Formula; Space group; System; Method; Remark; Result; experiment
wurtzite AlN with Zn on 16.7% of the cation sites and Ti on 16.7% of the cation sites; -; (0001) film at +2% biaxial strain, one quasi-random Al32Zn8Ti8N48 cell; LDA; the same calculation in HSE06 missed its lab check; calculated E_g (counting any defect levels) 1.3 eV; -
P21/c-phase HfO₂ with 6.25% of the cation sites taken by Sc and 3.12% of the anion sites taken by F; -; stress-free, one quasi-random Hf30Sc2O62F2 cell; HSE06; not checked against measurements; calculated E_g (counting any defect levels) 5.8 eV; -
5-layer stack of WS2 in AbA CaC BcB CbC BcB stacking; -; sites lettered from the bottom, anions in capitals; HSE06 on r2SCAN+rVV10 geometries; not checked against measurements; calculated E_g 1.7 eV; -
polar orthorhombic ZrO₂ (space group 29) with cation-site Ga at 6.25% and compensating O vacancies on 1.56% of the O sublattice; -; (001) film at +3% biaxial strain, one quasi-random Zr30Ga2O63 cell; r2SCAN+rVV10; "not checked against measurements; the polar phase is strongly distorted"; calculated E_g (counting any defect levels) 3.9 eV; -
polar orthorhombic HfO₂ (space group 29) with cation-site Ca at 3.12% and compensating O vacancies on 1.56% of the O sublattice; -; (111) film at -3% biaxial strain, one quasi-random Hf31CaO63 cell, uniform polarization reversal through the tetragonal structure; HSE06 on r2SCAN+rVV10 geometries; the tetragonal structure is no minimum here, so the path may pass by others; calculated E_g (at the transition state) 5.3 eV; -
orthorhombic lanthanum scandium oxide; No. 62; -; HSE06 on r2SCAN+rVV10 geometries; -; calculated E_g 5.9 eV; band gap = 6.0 eV (onset of optical conductivity)
wurtzite AlN with B on 12.5% of the cation sites and Y on 12.5% of the cation sites; -; stress-free, one quasi-random Al36B6Y6N48 cell; HSE06; this method missed its lab check; calculated E_g (counting any defect levels) 3.8 eV; -
AbbA BaC-stacked antiparallel heterobilayer of SnS₂ on GaS; -; sites lettered from the bottom, anions in capitals, strained to a common lattice; HSE06 on r2SCAN+rVV10 geometries; not checked against measurements; calculated E_g 1.8 eV; -
polar orthorhombic Hf₀.₅Zr₀.₅O₂ (space group 29) with cation-site Co at 3.12% and compensating O vacancies on 1.56% of the O sublattice; -; stress-free, one quasi-random Zr16Hf15CoO63 cell; HSE06 on r2SCAN+rVV10 geometries; not checked against measurements; calculated E_g (counting any defect levels) 4.3 eV; -
B-doped wurtzite GaN with B on 8.33% of cation sites; -; (0001) film at 0% biaxial strain, one quasi-random Ga44B4N48 cell, lowest unconstrained path found for polarization reversal in 48 formula units; HSE06 on r2SCAN+rVV10 geometries; -; calculated E_g (at the transition state) 3.3 eV; -
Na/Al co-substituted wurtzite ZnO with cation-site fractions of 4.17% Na and 4.17% Al; -; stress-free, one quasi-random Zn44Na2Al2O48 cell; LDA; the same calculation in HSE06 missed its lab check; calculated E_g (counting any defect levels) 0.9 eV; -
wurtzite GaN with Ca on 8.33% of the cation sites and Si on 8.33% of the cation sites; -; stress-free, one quasi-random Ga40Ca4Si4N48 cell; HSE06 on r2SCAN+rVV10 geometries; this method missed its lab check; calculated E_g (counting any defect levels) 2.9 eV; -
monoclinic (P21/c) Hf0.5Zr0.5O2 with Ba on 3.12% of the cation sites and compensating vacancies on 1.56% of the O sites; -; clamped to the polar phase's (001) plane at -1% biaxial strain, in its own lowest orientation, one quasi-random Zr16Hf15BaO63 cell; r2SCAN; not checked against measurements; calculated E_g (counting any defect levels) 4.3 eV; -
polar orthorhombic ZrO₂ (space group 29) with cation-site Cr at 6.25% and compensating O vacancies on 1.56% of the O sublattice; -; stress-free, one quasi-random Zr30Cr2O63 cell, uniform polarization reversal with oxygen crossing the cation planes, through Pbcm; HSE06 on r2SCAN+rVV10 geometries; -; calculated E_g (at the transition state) 3.6 eV; -
P42/nmc tetragonal ZrO₂ containing 12.5% lanthanum and 12.5% niobium on the metal sites; -; stress-free, one quasi-random Zr24La4Nb4O64 cell; HSE06; "not checked against measurements; the tetragonal cell is distorted, and is tetragonal only on average"; calculated E_g (counting any defect levels) 4.9 eV; -
tetragonal (P42/nmc) HfO₂ doped with Sn on 3.12% of the cation sites, plus uncompensated vacancies on 3.12% of the O sites; -; stress-free, one quasi-random Hf31SnO62 cell; PBEsol; "not checked against measurements; the tetragonal cell has distorted in this method"; calculated E_g (counting any defect levels) 1.7 eV; -
anatase TiO₂:B (2 B replacing Ti, 1 O vacancy, 16-formula-unit cell); -; lowest arrangement found, stress-free, space group P-1; HSE06 on r2SCAN+rVV10 geometries; not checked against measurements; calculated E_g 3.8 eV; -
rutile TiO₂ with 1 Ti replaced by Sc and 1 by Ta in a supercell of 16 formula units; -; lowest arrangement found, stress-free, space group Fmm2; DD-PBE0 on r2SCAN+rVV10 geometries; "not checked against measurements; its symmetry isn't settled"; calculated E_g 3.1 eV; -
La-doped wurtzite Al₀.₆₇Sc₀.₃₃N with La on 8.33% of cation sites; -; (0001) film at +3% biaxial strain, one quasi-random Al28Sc16La4N48 cell, lowest unconstrained path found for polarization reversal in 48 formula units; HSE06 on r2SCAN+rVV10 geometries; -; calculated E_g (at the transition state) 3.3 eV; -
Pca2₁ ZrO₂ with Ca on 6.25% and W on 6.25% of the cation sites; -; stress-free, one quasi-random Zr28Ca2W2O64 cell; HSE06; not checked against measurements; calculated E_g (counting any defect levels) 4.2 eV; -
Ca₄Zr₃O₁₀; No. 14; -; PBEsol; "this method missed its lab check; the Ruddlesden-Popper cell can't hold tilts that may lower it"; calculated E_g 4.1 eV; -
polar orthorhombic ZrO₂ (space group 29) with cation-site Sr at 3.12% and compensating O vacancies on 1.56% of the O sublattice; -; clamped to the polar phase's (111) plane at 0% biaxial strain, in its own lowest orientation, one quasi-random Zr31SrO63 cell; HSE06 on r2SCAN+rVV10 geometries; not checked against measurements; calculated E_g (counting any defect levels) 5.1 eV; -
antipolar orthorhombic Hf₀.₅Zr₀.₅O₂ (Pbca) with 12.5 cat.% Gd, 6.25 cat.% Ti and charge-compensating oxygen vacancies (3.12% of O sites); -; stress-free, one quasi-random Hf13Zr13Gd4Ti2O62 cell; HSE06 on r2SCAN+rVV10 geometries; "not checked against measurements; 4f levels left out"; calculated E_g (counting any defect levels) 4.4 eV; -
antipolar orthorhombic Pbca ZrO₂ with an aluminum cation fraction of 18.8% and a compensating oxygen-vacancy concentration of 4.69% of O sites; -; stress-free, one quasi-random Zr26Al6O61 cell; PBEsol; not checked against measurements; calculated E_g (counting any defect levels) 3.5 eV; -
antipolar orthorhombic (Pbca) ZrO2 with Y on 3.12% of the cation sites and F on 1.56% of the anion sites; -; stress-free, one quasi-random Zr31YO63F cell; LDA; not checked against measurements; calculated E_g (counting any defect levels) 3.8 eV; -
wurtzite AlN with Y on 16.7% of the cation sites; -; stress-free, one quasi-random Al40Y8N48 cell; HSE06; this method missed its lab check; calculated E_g (counting any defect levels) 4.7 eV; -
B-doped wurtzite Al₀.₆₇Sc₀.₃₃N with B on 8.33% of cation sites; -; (0001) film at -2% biaxial strain, one quasi-random Al28Sc16B4N48 cell, lowest unconstrained path found for polarization reversal in 48 formula units; HSE06 on r2SCAN+rVV10 geometries; -; calculated E_g (at the transition state) 3.8 eV; -
polar orthorhombic (Pca21) ZrO2 with Ce on 12.5% of the cation sites; -; stress-free, one quasi-random Zr28Ce4O64 cell; HSE06; not checked against measurements; calculated E_g (counting any defect levels) 4.0 eV; -
monolayer of ZrSe₂ atop a polar In₂S₃ monolayer isostructural with α-In₂Se₃; -; 1×1 on 1×1 cells, the polar layer strained to fit, the polar layer's dipole away from ZrSe2, which lies on its sixfold side; HSE06 on r2SCAN+rVV10 geometries; not checked against measurements; calculated E_g 0.8 eV; -
polar orthorhombic ZrO₂ (space group 29) with cation-site La at 6.25% and compensating O vacancies on 1.56% of the O sublattice; -; (111) film at 0% biaxial strain, one quasi-random Zr30La2O63 cell; HSE06 on r2SCAN+rVV10 geometries; not checked against measurements; calculated E_g (counting any defect levels) 4.9 eV; -
Hf₀.₅Zr₀.₅O₂:Ti (Pca2₁, Ti on 6.25% of cation sites); -; (111) film at -2% biaxial strain, one quasi-random Hf15Zr15Ti2O64 cell; HSE06 on r2SCAN+rVV10 geometries; not checked against measurements; calculated E_g (counting any defect levels) 4.8 eV; -
rock salt AlN with Be on 12.5% of the cation sites and compensating vacancies on 4.17% of the N sites; -; stress-free, one quasi-random Al42Be6N46 cell; LDA; the same calculation in HSE06 missed its lab check; calculated E_g (counting any defect levels) 1.4 eV; -